Computed values

## BaCdSbF (space group P4/nmm)
r²SCAN+rVV10 results
calculated direct gap Eg^dir: 0.56 eV

## cesium auride (CsAu) (space group P63/mmc, no. 194)
HSE06 hybrid DFT results
calculated energy band gap: 0.00 eV
expt.: CsAu (Pm-3m): optical gap = 2.6 eV (optical absorption)

## WSi2N4 (space group P63/mmc, no. 194)
Meep, on r²SCAN with the gap of HSE06 results
wire-grid polarizer extinction ratio at 248 nm: 28.8 dB
pass-axis transmittance of the wire grid at 248 nm: 45 %

## Ge3SiTe6 (space group P1)
AMSET without the carriers' screening of phonons (r²SCAN's bands fitted to HSE06's, with spin-orbit coupling) results
electron mobility at 600 K (AMSET): 6 cm²/(V s)
n-type PF_max at 600 K calculated with AMSET: 5.9 μW/(cm K²)
Seebeck coefficient calculated with AMSET at 600 K and an electron concentration of 10¹⁹ cm⁻³: -465 uV/K
peak dimensionless figure of merit for electron carriers at 600 K with an assumed phonon thermal conductivity κph: 0.31
electron mobility μe at 600 K along the second-highest-mobility axis (AMSET): 5 cm²/(V s)
Fröhlich scattering rate for electrons in the pristine material at 600 K: 118.3 per ps

## Ge2V2O7 (space group C2/c, no. 15)
r²SCAN+U results
formation energy: -2.13 eV per atom

## In2ZnGeN4 (space group Pmn21, no. 31)
r²SCAN+rVV10 results
ρ: 6.63 g/cc
energy relative to competing phases: 21 meV atom⁻¹
cohesive energy of the solid: 4.03 eV per atom

## Ba3Al6Si2O16 (space group P1), (010) surface
r2SCAN meta-GGA results
surface energy γ: 1.24 J/m²

## Zn2HgK2GeTe6 (space group C2/c, no. 15), (001) surface
r2SCAN meta-GGA results
ionization potential (IP): 4.68 eV